DFT results

ordered InSe0.75S0.25 (space group Cm) (temperature: 300, bands: hse06, carriers: electrons, doping: 19) was studied in r2SCAN's bands fitted to HSE06's (with spin-orbit coupling), where its band gap of the bands used, in HSE06 with spin-orbit coupling equals 1.27 eV.
The (10-12) surface of Zr3CN2 (space group P-3m1) was studied in r2SCAN meta-GGA, where its work function equals 2.48 eV.
Gd3ZnAlS7 (space group P63) (temperature: 300) was studied in HSE06 hybrid DFT, where its share of the heat-carrying phonons' scattering that is by four-phonon collisions at 300 K by the Boltzmann equation in HSE06 equals 28.4 % and its free path beyond which half of the heat is carried at 300 K by the Boltzmann equation in HSE06 equals 14.4 nm.
Experiment gives SrY2O4 (Pnma) a volume of 14.58 Å³/atom (diffraction). Within r2SCAN meta-GGA, CaFe2O4-type strontium yttrate is found to have a volume of 14.6 Å³/atom.
Within r2SCAN+rVV10, the (112) surface of ZrW7 (space group P4/mmm) is found to have a surface energy of 3.51 J/m2.
Ce5Si3 (space group P63/mcm) was studied in r2SCAN meta-GGA, where its largest atomic moment equals 1.26 μB, its magnetisation equals 0.42 T and its size of the spin polarisation at Fermi level equals 80 %.
Within Boltzmann equation in r2SCAN, La2SnO (space group Cmcm) (temperature: 300) (remark: without scattering by electrons; metallic, and in good metals electrons carry most of the heat; the lattice part leaves out scattering by electrons, so may be too high) is found to have a mean lattice thermal conductivity in r2SCAN at 300 K of 3.22 W/(m K), a lattice thermal conductivity in its worst direction at 300 K by the Boltzmann equation in r2SCAN of 2.63 W/(m K) and a ratio of the best direction's lattice thermal conductivity to the worst's at 300 K by the Boltzmann equation in r2SCAN of 1.47.
Be2Ge2Sb3P (space group C2) was studied in HSEsol, where its theoretical least direct gap equals 0.93 eV, its density equals 5.17 g/cm³ and its energy above competing phases equals 47 meV/atom.
The (10-1) surface of ZnTiNb2O8 (space group P2) was studied in r2SCAN+rVV10, where its surface energy equals 1.33 J/m2.
Within r2SCAN+rVV10, the (11-23) surface of Y3ScO6 (space group R-3) is found to have a surface energy of 1.57 J/m2.
Within r2SCAN meta-GGA, KTb2CuSe4 (space group Cmcm) is found to have a formation energy of -1.77 eV/atom.
Experiment gives AgScO2 (R-3m) an optical gap of 3.8 eV (powder, diffuse reflectance). Within an optimally tuned hybrid with spin-orbit coupling, delafossite AgScO2 (space group R-3m) is found to have a theoretical band gap of 4.31 eV.
When Sr2NiWO6 (I4/m) is measured, the highest zone-centre phonon is 850 cm⁻¹ (powder, Raman). Within harmonic phonons (r2SCAN, with PBEsol+U's Born charges), strontium nickel tungstate (space group I4/m) is found to have a lowest optical phonon at Γ (negative if imaginary) by r2SCAN of 32 cm⁻¹, a highest phonon at Γ without the LO shift by r2SCAN of 842 cm⁻¹, a lowest phonon among the waves that double the cell (negative if imaginary) by r2SCAN of 32 cm⁻¹, a most imaginary phonon (negative, or 0 if there is none) by r2SCAN of 0 cm⁻¹, a top of the phonon spectrum by r2SCAN of 842 cm⁻¹ and a mean phonon frequency by r2SCAN of 322 cm⁻¹.
Within AMSET without the carriers' screening of phonons (r2SCAN's bands fitted to HSE06's, with spin-orbit coupling), RuAsTe (space group P21/c) is found to have a share of polar phonons in the pure crystal's scattering of electrons at 600 K of 91 %, a ratio of the best axis's peak power factor with electrons at 600 K by AMSET to the worst axis's at that doping of 1.7, a peak power factor with electrons at 600 K by AMSET along the best axis of 44.4 μW/(cm K²), a conductivity with 10¹⁹ electrons per cm³ at 600 K by AMSET of 40 S/cm and a mobility with 10¹⁹ electrons per cm³ at 600 K by AMSET of 25 cm²/(V s).
When SnTe (Fm-3m) is measured, the volume is 31.55 Å³/atom (diffraction). SnTe (space group R3m) was studied in r2SCAN+rVV10, at 300 K with vibrations, where its volume at 300 K with vibrations by r2SCAN equals 32.20 Å³ per atom.
Within Boltzmann equation in the hybrid HSE06, MgZnS2 (space group Pna21) (temperature: 300) is found to have a mean lattice thermal conductivity at 300 K by the Boltzmann equation in HSE06 of 12.61 W/(m K), a lattice thermal conductivity in its worst direction at 300 K by the Boltzmann equation in HSE06 of 11.76 W/(m K), a ratio of the best direction's lattice thermal conductivity to the worst's at 300 K by the Boltzmann equation in HSE06 of 1.16, a mean width of the phonons, as a share of their frequency, at 300 K by the Boltzmann equation in HSE06 of 1.00 % and a share of the lattice thermal conductivity that is tunnelling between modes at 300 K by the Boltzmann equation in HSE06 of 1.00 %.
Ho6ScSe8 (space group Fm-3m) was studied in r2SCAN meta-GGA (remark: 4f moments left out), where its net magnetic moment equals 0.00 μB/atom.
Cu2Al2TeS3 (space group C2) (bands: hse06, direction: fastest, kelvin: 300, field: 100, length: 50, height: 0.1) was studied in ensemble Monte Carlo (on r2SCAN's valleys corrected by HSE06, with an input set by hand) (remark: with an input chosen by hand), where its maximum drift velocity of electrons equals 1.15 10⁷ cm/s, its field at which electrons reach 90% of their maximum velocity equals 40 kV/cm, its fall of the electrons' velocity between the field of its maximum and twice that field equals 6 %, its drift velocity of electrons at 100 kV/cm equals 1.14 10⁷ cm/s, its mean energy of electrons at 100 kV/cm equals 0.184 eV and its mean velocity of electrons over their first 50 nm at 100 kV/cm equals 1.34 10⁷ cm/s.
Within r2SCAN meta-GGA, GePN3 (space group P21) is found to have a volume of 11.9 Å³/atom.
AgGa3As2Se2 (space group P-4m2) was studied in r2SCAN meta-GGA, where its lattice thermal conductivity along a at 300 K by the Boltzmann equation in r2SCAN equals 3.09 W/(m K), its lattice thermal conductivity along b at 300 K by the Boltzmann equation in r2SCAN equals 3.09 W/(m K), its lattice thermal conductivity along c at 300 K by the Boltzmann equation in r2SCAN equals 0.95 W/(m K), its free path beyond which half of the heat is carried at 300 K by the Boltzmann equation in r2SCAN equals 13.3 nm, its mean lattice thermal conductivity with one isotope of each element at 300 K by the Boltzmann equation in r2SCAN equals 2.40 W/(m K) and its share of the heat-carrying phonons' scattering that is by four-phonon collisions at 300 K by the Boltzmann equation in r2SCAN equals 21.6 %.
Sc2SnO2 (space group I4/mmm) was studied in r2SCAN+rVV10, where its shear modulus equals 36 GPa and its Young's modulus equals 94 GPa.
Within r2SCAN meta-GGA, Cu2GeSeS2 (space group Cc) is found to have a density of 4.91 g/cm³, an energy above competing phases of 2 meV/atom and a cohesive energy of 3.73 eV/atom.
Within AMSET without the carriers' screening of phonons (r2SCAN's bands fitted to HSE06's, with spin-orbit coupling), Ba2SbBr (space group R-3m) is found to have a share of polar phonons in the pure crystal's scattering of holes at 900 K of 95 %, a ratio of the best axis's peak power factor with holes at 900 K by AMSET to the worst axis's at that doping of 12.4, a peak power factor with holes at 900 K by AMSET along the best axis of 2.2 μW/(cm K²), a conductivity with 10¹⁹ holes per cm³ at 900 K by AMSET of 1 S/cm and a mobility with 10¹⁹ holes per cm³ at 900 K by AMSET of 1 cm²/(V s).
Within r2SCAN+rVV10, orthorhombic perovskite barium hafnium sulfide is found to have a formation energy of -2.16 eV/atom.
The (10-10) surface of 2H-copper scandium oxide was studied in r2SCAN meta-GGA, where its surface energy equals 0.91 J/m2.
Within r2SCAN meta-GGA, Ra3Cr2S6 (space group R-3c) is found to have a density of 5.84 g/cm³, an energy above competing phases of 21 meV/atom and a cohesive energy of 4.36 eV/atom.
Within r2SCAN meta-GGA, MnNiSn (space group F-43m) is found to have a net magnetic moment of 1.24 μB/atom.
Ag2CdZn3In2S8 (space group P1) was studied in r2SCAN meta-GGA, where its theoretical band gap equals 1.51 eV.
Within HSE06 hybrid DFT, BaHo2PdO5 (space group P4/mbm) (remark: 4f levels left out) is found to have a theoretical least direct gap of 4.02 eV and a theoretical band gap with spin-orbit coupling of 3.85 eV.
Cu2ZnSiTe2S2 (space group Fmm2) was studied in HSE06 hybrid DFT, where its theoretical least direct gap equals 0.96 eV.
Within HSE06 hybrid DFT, Ge2SiS6 (space group C2/c) is found to have a theoretical least direct gap of 2.88 eV.
Within r2SCAN+rVV10, magnesium thioaluminate (space group R-3m) is found to have a formation energy of -1.38 eV/atom.